Q: What does revPBE give for Cu2Ni (space group I4/mmm)?
A: The formation enthalpy is 0.0 eV per atom.

Task: estimate the WC result for Pd (space group Fm-3m).
Answer: DOS within ~0.2 eV of EF 2.111 states/eV per atom and mean Fermi velocity ⟨vF⟩ 2.985 10⁵ m/s

Q: What does PBEsol give for orthorhombic tridymite (silicon(IV) oxide) (space group C222_1) (+1.5% equibiaxial strain in (001))?
A: The largest Si–ligand distance in the first coordination shell is 1.621 Å and the perpendicular strain ε⊥ along the (001) normal is 0.132 %.

Q: What does PBE give for ordered Sn0.5Si0.125Ge0.375 (space group P3m1) (+3% equibiaxial strain in (0001))?
A: The average volume per atom is 31 Å³ per atom.

Q: What does PET-MAD-S 1.6 (machine-learned potential) give for N3NbTa2 (space group P-6) (+2% equibiaxial strain in (10-10))?
A: The E_strain is 13.85 meV/atom and the average in-plane normal stress (+ tensile, − compressive) is 9.686 GPa.

Q: What does WC give for GeO4Zr (space group Cmmm) (+2% strain along the [010] axis, no transverse cell relaxation)?
A: The theoretical bandgap is 1.1 eV.

Q: What does SCAN give for ordered Si0.5Ge0.25Sn0.25 (space group P3m1) (-1.2% equibiaxial strain in (10-10))?
A: The DOS within ~0.2 eV of EF is 0.018 states/eV per atom.

Task: estimate the BLYP result for CsCl-type RuTi.
Answer: DOS within ~0.2 eV of EF 0.293 states/eV per atom and mean Fermi velocity ⟨vF⟩ 6.159 10⁵ m/s

Q: What does GFN1-xTB (tight binding) give for 4H-SiC (space group P63mc) (-2% uniaxial strain along [11-20])?
A: The wavenumber of the lowest-lying optical phonon at the Brillouin zone centre (negative if imaginary) is 169.1 cm-1.

Task: estimate the GW (G0W0@PBE) result for Ca3SSi (space group P3m1).
Answer: theoretical direct band gap 1.675 eV

Q: What does MACE-MPA-0 (machine-learned potential) give for NaCrO2 (sodium chromium oxide) (space group C2/m) (-4.5% equibiaxial strain in (001), other strain components zero)?
A: The E_strain is 52.09 meV/atom and the average in-plane normal stress (+ tensile, − compressive) is -19.25 GPa.

Task: estimate the SCAN result for SiGe (space group P63/mmc) (remark: doubtful: it includes the strain energy of another functional's geometry).
Answer: structural energy difference relative to the P3m1 form 403.4 meV/atom

When MgGeO3 (C2/c) at ambient pressure is measured, the volume is 10.88 Å³/atom (293 K, diffraction).
Task: estimate the PET-MAD-S 1.6+D3(BJ) (machine-learned potential) result for clinopyroxene magnesium metagermanate (pressure: 3 GPa).
Answer: average volume per atom 10 Å³ per atom

Task: estimate the r²SCAN result for CrNbO4 (space group Cmmm) (spins ferromagnetic).
Answer: largest atomic spin magnetic moment 2.415 μ_B

Task: estimate the PBEsol result for In3AlAs4 (space group Cm).
Answer: average distance from the Al site to its 4 nearest neighbors 2.488 Å

Q: What does PBEsol give for ordered Sn0.75Si0.25 (space group P-4m2) (+1.6% strain along the [110] axis, no transverse cell relaxation)?
A: The E_strain is 1.788 meV/atom and the tension-positive uniaxial stress is 1.190 GPa.

Task: estimate the PBE result for RuCoVSi6 (space group P3m1).
Answer: formation enthalpy -0.3 eV per atom

Q: What does r²SCAN give for O6PbSnTi2 (space group P4mm) (+1.5% equibiaxial strain in (110))?
A: The theoretical direct band gap is 2.334 eV.

Q: What does GFN1-xTB (tight binding) give for GeSi4C (space group Imm2) (+2% uniaxial strain along [001])?
A: The average volume per atom is 19 Å³ per atom.

Task: estimate the PBE result for CsLiCrO4 (space group F-43m) (+1.5% biaxial strain in the (111) plane).
Answer: a-axis length 8.282 Å, D_calc 2.992 g/cc, mean nearest-neighbor separation 1.944 Å, shortest O nearest-neighbour distance 1.649 Å, largest O–ligand distance in the first coordination shell 1.656 Å and perpendicular strain ε⊥ along the (111) normal -1.039 %

Task: estimate the PBE result for LaBiSc2O6 (space group P3m1) (at 5 GPa).
Answer: a-axis length 3.629 Å, lattice parameter c 11.75 Å, D_calc 6.613 g/cc, mean nearest-neighbor separation 2.196 Å, shortest La nearest-neighbour distance 2.307 Å and largest La–ligand distance in the first coordination shell 2.482 Å

Q: What does PBEsol give for ordered Ga0.5Al0.5P0.5As0.5 (space group P3m1) (+1% equibiaxial strain in (0001), other strain components zero) (remark: doubtful)?
A: The εs is 13.

Q: What does EAM (force field) give for Co2NiCu (space group P-6m2)?
A: The wavenumber of the lowest-lying optical phonon at the Brillouin zone centre (negative if imaginary) is 85.15 cm-1.

Task: estimate the r2SCAN+rVV10 result for S6Sn2V (space group P-3m1) (ε_[0001] = +3%, uniaxial).
Answer: magnetic moment 0.1 Bohr magnetons per atom